Calculated properties

formula & space group & case & experiment & functional & remark & result \\
\hline
GaS & R-3m & nanosheet, 4L & GaS (3-layer polytype, R-3m): band gap 2.55 eV (film, room-temperature photoluminescence) & LDA (VWN) & - & theoretical band gap 1.43 eV \\
NaYF$_4$ & R-3m & point defect Sc$_{Y}$, 1/4 substitution & - & GGA-PBE & doubtful & lattice constant c 18.98 Å; change in volume per atom -3.071 % \\
InAlAsSb & R3m & point defect Ge$_{Al}$, 1/7 substitution & - & GGA-PBEsol & - & substitution energy 1.17 eV \\
MgInGaO4 & Imma & - & - & GGA-PBE & - & theoretical band gap 2.09 eV \\
(10-10) wurtzite InSb surface & P6$_3$mc & 4.0 Å thin film & - & PBEsol+D3(BJ) & doubtful: it includes the strain energy of another functional's geometry & surface energy 0.54 J/m² \\
Ti2InC & P63/mmc & (11-20) surface, 4.7 Å film & - & GGA-PBEsol & - & surface energy 2.39 J/m² \\
CoCu & P4/mmm & - & - & MEAM (force field) & doubtful: the cell and its end members may not have kept one structure & energy of mixing from Cu and Co in the Fm-3m structure 172.2 meV/atom \\
SiGe & C2/m & - & Si0.5Ge0.5 (alloy, amorphous): optical gap 1.43 eV (film, hydrogenated a-Si,Ge:H, about 50 at.% Ge, magnetron sputtered, Tauc plot) & GGA-PBE & - & theoretical band gap 0.53 eV \\
CoMoSi$_4$ & Cmmm & - & - & GGA-PBEsol & - & density of states within about 0.4 eV of the Fermi level 0.605 states/eV per atom; spin polarisation near the Fermi level -3.57 %; largest spin moment on one atom 0.376 μB \\
θ-Al2Cu & I4/mcm & (100) surface, 6.1 Å film & - & GGA-PBE & doubtful & density of states within about 0.2 eV of the Fermi level 0.421 states/eV per atom \\
Ge$_6$S$_3$Se$_2$Te & P3m1 & point defect V$_{Se}$ (q = 0) (site 1 of 2), 36-site supercell, all Δμ = 0 relative to the elemental phases & - & SevenNet-0 (machine-learned potential) & doubtful: it relaxed to a cell whose proportions differ from the given one's by over 8% & formation energy 1.47 eV \\
NaAg3Ge2S6 & P1 & - & - & r²SCAN & - & electron effective mass 0.24 electron masses \\
Sn$_2$S$_3$Te & P3m1 & point defect As$_{Te}$, 1/4 substitution & - & PBE+D3(BJ) & - & lattice constant a 3.713 Å; lattice constant c 12.09 Å; mean distance from the doped site to its 3 nearest neighbours 2.700 Å; change in volume per atom -1.222 % \\
SbAsTa$_2$O$_8$ & P1 & - & - & GGA-PBEsol & - & density 7.302 g/cm³; mean distance to the nearest neighbour 1.912 Å; lattice constant a 5.166 Å; lattice constant b 5.531 Å; lattice constant c 5.532 Å; mean distance from As to its 3 nearest neighbours 1.850 Å \\
(100) PbSn$_3$O$_8$ surface & Cmmm & 10.2 Å thin film & - & HSE06@PBE & - & electron affinity 6.78 eV \\
SnGeSe$_2$ & P2$_1$/m & nanosheet, 3L & - & rev-vdW-DF2 & doubtful & ionization energy 4.47 eV \\
half-Heusler LiZnAs & - & - & - & BLYP & - & longitudinal speed of sound in a polycrystal 4.623 km/s; transverse speed of sound in a polycrystal 2.833 km/s; elastic Debye temperature 350.2 K \\
Ge$_3$Si$_5$ & R3m & - & - & GGA-PBEsol & - & lattice constant a 3.900 Å; lattice constant c 38.17 Å \\
InGaAl₂O₆ & Cm & Sn_In center, 1 in every 4 substituted & - & DFT-LDA & doubtful: it includes the strain energy of another functional's geometry & substitution energy 1.54 eV \\
(001) bcc Fe surface & - & 8.4 Å thin film & Fe (bcc, Im-3m): mean surface energy 2.1 J/m² & GGA-PBEsol & - & surface energy 3.05 J/m² \\
TiSiO$_4$ & Cmmm & - & - & MACE-MPA-0 (machine-learned potential) & without LO-TO splitting & highest zone-center phonon 833 cm⁻¹ \\
GeSi$_9$C$_2$ & P1 & point defect V$_{Si}$ (q = 0) (site 9 of 9), 24-site supercell, all Δμ = 0 relative to the elemental phases & - & optB88-vdW & doubtful: it includes the strain energy of another functional's geometry & formation energy 1.82 eV \\
(0001) C40 TaSi$_2$ surface & - & 4.4 Å thin film & - & DFT-LDA & - & surface energy 2.48 J/m² \\
BiSbSe$_2$Te & R3m & nanosheet, 1-layer & - & PBEsol+D3 & - & electron affinity 4.55 eV \\